Simulation summary

K2Te [Fm-3m] / GW (G₀W₀@PBEsol) / calculated E_g^dir 3.693 eV
cesium hexafluorogermanate [Fm-3m] / DFT (LDA) / calculated E_g^dir 6.399 eV
zinc-blende GaAs [F-43m], -4.5% biaxial strain in the (111) plane, other dimensions held / r2SCANh / calculated E_g^dir 1.954 eV [measured: unstrained GaAs (zincblende, F-43m): band gap 1.42 eV (298 K)]
GaBPSb [P3m1], +2% biaxial strain parallel to (0001) / B3PW91 / calculated E_g^dir 1.693 eV
half-Heusler TiIrSb / GW (G₀W₀@PBE) / calculated E_g^dir 2.237 eV [measured: smallest direct gap 2.4 eV (powder, diffuse reflectance)]
Sc2GaN3 [P-3m1] / DFT-PBE / calculated E_g^dir 2.019 eV
In2ScN3 [P-3m1] / GW (G₀W₀@PBEsol) / calculated E_g^dir 1.896 eV
B2NP [Amm2], uniaxial [100] strain of -1.5% / HSEsol / calculated E_g^dir 1.921 eV
BaAlSiH [P3m1], uniaxial [0001] strain of -1.6% / GW (G₀W₀@PBE) / calculated E_g^dir 1.609 eV
GaInN2 [R-3m] / DFT-HSE06 / calculated E_g^dir 1.901 eV [measured: In0.5Ga0.5N (alloy, wurtzite, P63mc): band gap 1.75 eV (film, 295 K, optical absorption)]
zinc-blende ZnSe / HSE06+D3(BJ) / calculated E_g^dir 2.430 eV [measured: band gap 2.7 eV (zincblende, 298 K)]
CdCl2-type cadmium bromide, (0001) plane strained biaxially by +2.4%, remaining dimensions unchanged / HSE06@PBE / calculated E_g^dir 3.752 eV [measured: unstrained CdBr2 (R-3m): band gap 4.5 eV]
w-boron nitride, under 6 GPa / DFT (LDA) / calculated E_g^dir 8.243 eV [measured: BN (hexagonal (h-BN), P63/mmc): smallest direct gap 6.4 eV (film, 300 K, photocurrent spectroscopy)]
Al2PSb [P-4m2], uniaxial [100] strain of +2% / PBEsol0 / calculated E_g^dir 1.776 eV
Sc2AlN3 [P-3m1], +1% biaxial strain parallel to (10-10) / GLLB-SC / calculated E_g^dir 3.132 eV
ScInN2 [P-4m2], +1% biaxial strain parallel to (001) / DFT-PBEsol / calculated E_g^dir 1.935 eV
CaMg2Sb2 [P-3m1], -1% biaxial strain parallel to (0001) / PBE0@PBE / calculated E_g^dir 2.861 eV
magnesium metasilicate [R-3c] / HSE06@PBE / calculated E_g^dir 5.623 eV [measured: MgSiO3 (enstatite, Pbca): band gap 8.8 eV (300 K, normal-incidence specular reflectance)]
antiperovskite Ca3NBi [Pm-3m] / DFT (LDA) / calculated E_g^dir 0.307 eV
Ge3Si [P-4m2], +1.5% biaxial strain parallel to (001) / GFN1-xTB (tight binding) / calculated E_g^dir 0.204 eV
NaBiTe2 [R-3m] / PBE0@PBE / calculated E_g^dir 2.455 eV
B1 lithium hydride / HSE06@PBE / calculated E_g^dir 3.977 eV
Al3PAs2 [I-4m2] / HSE06@PBE / calculated E_g^dir 2.550 eV
LuVSe4 [I4_1/amd] / PBE0 / calculated E_g^dir 1.798 eV